Simulation summary

Pb7SSe5Te in No. 160; HISS; calculated bandgap 0.83 eV
In2Al2AsSb3 in No. 156; hybrid DFT (HSE06); calculated bandgap 0.39 eV
Mg6SeTe5 in No. 146, (10-10) in-plane biaxial strain of +3%, no out-of-plane cell relaxation; hybrid DFT (HSE06); calculated bandgap 2.82 eV
Cu3AsS4 in No. 215, (111) in-plane biaxial strain of +3%, no out-of-plane cell relaxation; DFT (r2SCAN); calculated bandgap 0.00 eV; vs experimental value: unstrained Cu3AsS4 (Pmn21): band gap 1.24 eV
GaAlAsSb in No. 156, ε_biax = -2.4% in the (0001) plane; Hartree-Fock; calculated bandgap 5.89 eV
B7NP6 in No. 119, under uniaxial strain of -3.6% in the [001] direction, other dimensions fixed; MGGAC; calculated bandgap 0.93 eV
InGa2AlAs4 in Pmm2, +0.8% biaxial strain in the (001) plane; r²SCANh; calculated bandgap 1.32 eV
RuGe2Al6 in No. 189; optB86b-vdW; calculated bandgap 0.00 eV
Cs3Ta2BiO9 in No. 164; hybrid DFT (HSE06); calculated bandgap 1.97 eV
Ti8Mo2CoNi in No. 139; r²SCAN+rVV10; calculated bandgap 0.00 eV
Li2Ta2SeS3 in No. 156, uniaxial strain ∥ [1-100]: +0.75%; DFT-PBEsol; calculated bandgap 0.65 eV
Zr2Pt2GaSb in I-42d, at 1 GPa; DFT (r2SCAN); calculated bandgap 1.22 eV
MgZnO2 in P-4m2, at 5 GPa; hybrid DFT (HSE06); calculated bandgap 3.81 eV; vs experimental value: Mg0.5Zn0.5O (alloy): band gap 4.5 eV (film, metastable solid solution)
CdBr2 in No. 166; HISS; calculated bandgap 4.62 eV
Sn2Si3C4Ge in No. 160, at 3 GPa; DFT (LDA); calculated bandgap 0.00 eV
CuV2O6 in No. 2, uniaxial strain ∥ [001]: +1%; PBEsol+SOC; calculated bandgap 0.61 eV
CaBaSe2 in R-3m; hybrid DFT (HSE06); calculated bandgap 2.77 eV
K2CuAs in No. 63; B1WC; calculated bandgap 2.03 eV
HfSSe in No. 156; HSE06+D3(BJ); calculated bandgap 0.75 eV
Ti2Ru3Bi2 in No. 160; hybrid DFT (HSE06); calculated bandgap 0.94 eV
Li3MoO3F3 in No. 146, ε_biax = +1% in the (0001) plane; DFT-PBEsol; calculated bandgap 4.04 eV
ZnY2ScC in No. 123; r²SCAN+SOC; calculated bandgap 0.00 eV
PbSb2O6 in C2/m, on the lattice of PbV2O6; HSEsol; calculated bandgap 1.86 eV; vs experimental value: PbSb2O6 (P-31m): optical gap 3.54 eV (taking the edge as indirect, at an unstated temperature, by diffuse reflectance, on a powder)
Nb2Pd in Fmmm, -1% biaxial strain in the (100) plane; DFT (LDA); calculated bandgap 0.00 eV